At the r²SCAN+rVV10 level, Sr3In2P4 [Pnnm, No. 58] shows a hole mass in the heaviest direction of 1.84 mₑ, a holes' distance to the next band at their edge of 0.08 eV, an electrons' least distance to the next band, among the states near their edge of 0.06 eV, a holes' least distance to the next band, among the states near their edge of 0.01 eV, a distance from the electrons' edge to the other spin's of 0.00 eV and a distance from the holes' edge to the other spin's of 0.00 eV. At the r²SCAN+rVV10 level, AlB2-type BaGa2 shows a formation energy of -0.6 eV per atom. At the r2SCAN meta-GGA level, half-Heusler ScRhTe shows a mean electron effective mass of 0.53 electron masses. According to r2SCAN meta-GGA, Th2Sn [P63/mmc] has a formation energy of -0.4 eV per atom. According to r2SCAN meta-GGA, Li2CuSn2 [P-3m1] has a width of the hyperbolic range of photon energy of 0.00 eV, a chroma C* of 14, a lightness L* of 63, a redness a* of 4, a yellowness b* of -13 and a least plasma energy over polarisations of 5.38 eV. According to G0W0 with the Bethe-Salpeter equation (from r²SCAN), lead bismuth oxybromide [I4mm, No. 107] has an energy of the lowest direct exciton by G0W0 and the Bethe-Salpeter equation of 3.06 eV and a calculated binding energy of the exciton that the optical gap counts of 0.19 eV. According to r²SCAN+rVV10, KYNi2Te4 [P4mm, No. 99] has a volume of 25 Å³ per atom. At the r2SCAN meta-GGA level, ScAu2 [I4/mmm, No. 139] shows a width of the hyperbolic range of photon energy of 0.00 eV, a chroma C* of 6, a lightness L* of 78, a redness a* of -5, a yellowness b* of 4 and a least plasma energy over polarisations of 4.17 eV. According to r²SCAN+rVV10, Al3AsSe3 [Amm2, No. 38] has a calculated least direct gap of 1.63 eV. At the r2SCAN meta-GGA level, TlPb2Nb3O10 [C2/m, No. 12] shows a hole mass in the heaviest direction of 8.99 mₑ, a holes' distance to the next band at their edge of 0.08 eV, an electrons' least distance to the next band, among the states near their edge of 0.00 eV, a holes' least distance to the next band, among the states near their edge of 0.00 eV, a distance from the electrons' edge to the other spin's of 0.00 eV and a distance from the holes' edge to the other spin's of 0.00 eV. At the an independent-particle absorption spectrum (r²SCAN, shifted to G0W0's gap) level, corundum-type indium oxide shows a Abbe number of 22.9, a spread of the onset of absorption between polarisations of 0.12 eV, a limiting solar efficiency of a film 500 nm thick of 1.9 %, an absorption coefficient at 315 nm of 8.71 per μm, a birefringence at 315 nm of 0.101 and a refractive index at 315 nm of 2.29. In experiments on In2O3 (cubic, Tl2O3 type, Ia-3), the refractive index is 2.08 (at 589.3 nm). According to r²SCAN+rVV10, K5V3F20 [C2/m, No. 12] has a density of 2.93 g/cm³, an energy above competing phases of 35 meV/atom and a cohesive energy of 4.39 eV/atom. According to r²SCAN+D4, averaged at 300 K, YTeBr [P2_1/m, No. 11] has a mean hole mass of 0.86 mₑ. According to r²SCAN+rVV10, ScNiGa5 [P4/mmm, No. 123] has a net magnetic moment of 0.0 μB per atom. At the r2SCAN meta-GGA level, titanium diphosphide [Pnma, No. 62] shows a volume of 14 Å³ per atom. According to r2SCAN meta-GGA, MgZrCl6 [Fm-3m] has an electronic permittivity of 2.94, a lowest optical vibration at Γ of -51 cm⁻¹ and a highest vibration at Γ, with the longitudinal shift of 384 cm⁻¹. According to r2SCAN meta-GGA, Bi2Ti3Sb2O12 [R3, No. 146] has a volume of 13 Å³ per atom. At the DD-r²SCANH with spin-orbit coupling level, PbBeGeO4 [Cm, No. 8] shows a calculated band gap of 5.9 eV. According to r²SCAN+rVV10, averaged at 300 K, GeSbAsSe4 [R3m, No. 160] has a mean hole mass of 0.33 mₑ. According to HSE06 hybrid DFT, zinc tin phosphide [Pmc2_1, No. 26] has a formation energy of -0.3 eV per atom. In experiments on ZnSnP2 (I-42d), the formation enthalpy is -86.6 kJ/mol, or -0.224 eV/atom. According to r²SCAN+rVV10, hexagonal mercuric oxide has a volume of 16 Å³ per atom. As measured, HgO (Imm2) has a volume of 16.13 Å³/atom (diffraction). According to r²SCAN+D4, Zr3Te4 [P2/m] has a net magnetic moment of 0.0 μB per atom. At the r²SCAN+rVV10 level, tantalum arsenide [I4_1md, No. 109] shows a density of 12.35 g/cm³, an energy above competing phases of -65 meV/atom, a cohesive energy of 6.36 eV/atom and a states at Fermi level of 0.04 per eV per atom. At the the learned potential PET-MAD, at its own relaxed structure and not DFT's level, La2Rh3Zn [R-3m, No. 166] shows a volume in a learned potential, at its own relaxed structure of 18.91 Å³ per atom, a formation energy in a learned potential, at its own relaxed structures of -0.744 eV per atom and an energy above rivals in a learned potential, at its own relaxed structures of -20 meV per atom. According to isotropic Eliashberg theory in PBEsol, Pd2CdGa [P4/mmm, No. 123] has a superconducting temperature by isotropic Eliashberg theory of 0.0 K. At the phonons alone in PBEsol, at 300 K level, Ba2CuPdF2 [R3m] shows a mean free path of electrons at 300 K of 16.6 nm. According to HSE06 hybrid DFT, fergusonite lutetium niobate [C2/c, No. 15] has a calculated least direct gap of 5.41 eV, a density of 7.73 g/cm³ and an energy above competing phases of -91 meV/atom. According to DD-r²SCANH with spin-orbit coupling, HgCl·H2O [C2] has a calculated band gap of 5.2 eV. At the r2SCAN meta-GGA level, CuMg2O3 [C2/m] shows a largest atomic moment of 0.59 μB, a magnetisation of 0.00 T and a lead of parallel spins over the best other order of -80 meV per magnetic atom. At the r2SCAN meta-GGA level, Ag2ZnSiO4 [P4_2/nnm, No. 134] shows a calculated band gap of 1.6 eV. According to r²SCAN+rVV10, KCu4S3 [P4/mmm, No. 123] has a spin polarisation of the current, negative for the minority spin of 0.0 %, a root-mean-square Fermi velocity of 2.82 10⁵ m/s, a lowest plasma frequency of any direction of 1.23 eV, a resistivity times mean free path of 29.1 10⁻¹⁶ Ω m², a resistivity times mean free path, along the best axis of 21.5 10⁻¹⁶ Ω m² and a resistivity times mean free path, along the worst axis of 97.8 10⁻¹⁶ Ω m². According to r2SCAN meta-GGA, ScNb3S5 [P1, No. 1] has a formation energy of -1.4 eV per atom.